Simulation summary

VCr2MnO8 (space group #12) by r²SCAN => largest on-site spin moment 2.800 μB
CrB-type GaNd by GGA-PBEsol => largest on-site spin moment 3.384 μB
manganese phosphorus trisulfide (space group #12), +1% biaxial strain parallel to (001) by TASK => largest on-site spin moment 4.430 μB; vs observed: unstrained MnPS3 (monoclinic layered, antiferromagnetic, C2/m): ordered moment 4.43 μB (for Mn, neutron powder diffraction)
CrTlCoO4 (space group #74) by r²SCAN => largest on-site spin moment 2.860 μB